Calculations on tetragonal VPd6Al (P4/mmm, No. 123) with r²SCAN yield a magnetic moment of 0.0 μB per atom.

With r²SCAN, we obtain for tetragonal Cr2FeCo9 (P4/mmm, No. 123) a magnetic moment of 0.9 μB per atom.

With r²SCAN, we obtain for Ag2F3 (C2/c) a magnetic moment of 0.0 μB per atom.

With r²SCAN, we obtain for monoclinic Ca2ZnRuO6 (C2/m, No. 12) a magnetic moment of 0.2 μB per atom.

With r²SCAN, we obtain for trigonal Zr2C (P-3m1, No. 164) a magnetic moment of 0.0 μB per atom.

With r²SCAN+U, we obtain for rhombohedral KNa2PuI6 (R3, No. 146) a magnetic moment of 0.5 μB per atom.

Calculations on C10H16Br2N2Ni (P-1) with r²SCAN+rVV10 yield a magnetic moment of 0.0 μB per atom.

With r²SCAN+U+rVV10, we obtain for RbTlMnBr4 (P21/m) a magnetic moment of 0.0 μB per atom.

With r²SCAN, we obtain for trigonal Ba3PaRu2O9 (P-3m1, No. 164) a magnetic moment of 0.2 μB per atom.

With r²SCAN+rVV10, we obtain for Rb3Ce2US6 (C2/m) a magnetic moment of 0.0 μB per atom.

With r²SCAN+U, we obtain for rhombohedral ZnCrF6 (R-3, No. 148) a magnetic moment of 0.2 μB per atom.

Calculations on monoclinic V3WCr (C2/m, No. 12) with r²SCAN yield a magnetic moment of 0.0 μB per atom.

With r²SCAN, we obtain for tetragonal NiPt (I4_1/amd, No. 141) a magnetic moment of 0.6 μB per atom. As measured, Ni0.5Pt0.5 (alloy, Fm-3m) has a saturation moment per atom of 0.22 μB (average moment per atom).

With r²SCAN+rVV10, we obtain for monoclinic Rb2LaCeTe4 (P2/m, No. 10) a magnetic moment of 0.0 μB per atom.

Calculations on Y5Zn (C2/m) with r²SCAN yield a magnetic moment of 0.0 μB per atom.

With r²SCAN, we obtain for orthorhombic FePS (Pmn2_1, No. 31) a magnetic moment of 0.0 μB per atom.